Computed values

r²SCAN predicts that ZnSiAsP (013) [I212121] has a γ_surf of 0.94 J/m^2.
HSE06 with spin-orbit coupling, on the junction's k-mesh gives actinium nitride [P63mc] a theoretical junction material's electronic gap including spin–orbit effects of 0.83 eV.
r²SCAN predicts that Mg3HgO4 [Cm] has a formation energy from the elements of -2.17 eV/atom.
HSE predicts that LiGe2N3 [Cmc21] has a theoretical min. direct gap of 4.38 eV and a bandgap calculated with spin–orbit coupling (SOC) of 4.38 eV. In the lab, LiGe2N3 (Cmc21) shows a band gap of 4.16 eV.
r²SCAN predicts that Mg2MnSnO6 [R3] has a frequency of the lowest Γ-point optical mode of 189 cm^-1.
r2SCAN, with independent particles gives Ca4Ni3In16 [P4/mmm] an Im(ñ) of the film at 193 nm of 1.97, a Re(ñ) of the film at 193 nm of 0.67 and a thickness giving an optical density (OD) of 3 at a wavelength of 193 nm of 59 nm.
r²SCAN predicts that LiCaMgSiN3 [C2/m] has a theoretical band gap Eg of 3.46 eV. In the lab, LiCaMgSiN3 (C2/m) shows a band gap of 4.6 eV (powder, doped, UV/vis reflectance edge).
r2SCAN+rVV10 predicts that LaAsP [P21/c] has a shear modulus G of 44 GPa and an E of 109 GPa.
r²SCAN predicts that La2Pd3Al2 [Cmcm] has a shear modulus G of 19 GPa and an E of 53 GPa.
r2SCAN+rVV10 predicts that NaHf3S6 [C2/m] (wavelength: 633, thickness: 10) has a ΔR between polarizations at 633 nm of 1 points.
PBEsol, with the gap widened to HSE06's predicts that orthorhombic perovskite neodymium indate (remark: 4f levels left out) has an electronic dielectric constant with a scissor shift to the HSE06 band gap of 4.3 and a total (electronic + ionic) dielectric constant with the gap shifted to that of HSE06 of 27.9.
r2SCAN, harmonic predicts that CuNi4S8 [F-43m] has a r²SCAN maximum phonon frequency ω_max of 405 cm^-1, a lowest r2SCAN phonon frequency at zone-boundary points q = G/2 (negative if imaginary) of 67 cm^-1, a ratio of upper to lower edge energy of the lowest-energy phonon gap with the r2SCAN meta-GGA (taken as 1 if gapless) of 1.05 and a volumetric lattice heat capacity CV/V at 298 K from r2SCAN harmonic phonons of 2.216 MJ/(m³·K).
r2SCAN's bands fitted to HSE06's (with spin-orbit coupling) predicts that bismuth telluride [R-3m] has a band gap used in the calculation (HSE06 with spin-orbit coupling) of 0.18 eV.
r²SCAN predicts that kilchoanite (tricalcium disilicate) has a magnetic moment of 0.00 μB/atom.
HSE gives cadmium diphosphide [P63/mmc] a theoretical band gap Eg of 0.00 eV. When CdP2 (P43212) is measured, the band gap is 2.02 eV (single crystal, 293 K).
Boltzmann equation in r2SCAN, with Sn's mass set to 300 gives Sn5W8O22 [P63/m] (temperature: 300, mass of: Sn, mass: 300.0) a κl,avg (300 K, BTE, r2SCAN, mass of one element modified) of 2.58 W/m·K, a largest principal value of the r2SCAN BTE lattice thermal conductivity tensor at room temperature with the mass of one element artificially altered of 2.67 W/m·K, a lowest directional κL at room temperature (r2SCAN, phonon BTE, mass of one element altered) of 2.39 W/m·K, a r2SCAN-BTE phonon thermal conductivity anisotropy factor (highest/lowest direction) at room temperature after changing the atomic mass of one element of 1.12, a mean phonon thermal conductivity of the isotopically pure crystal at room temperature from the Boltzmann transport equation in r2SCAN, with the mass of one element altered of 2.66 W/m·K and an average frequency-normalised phonon broadening at room temperature from Boltzmann transport in r2SCAN with a modified mass for one element of 1.79 %.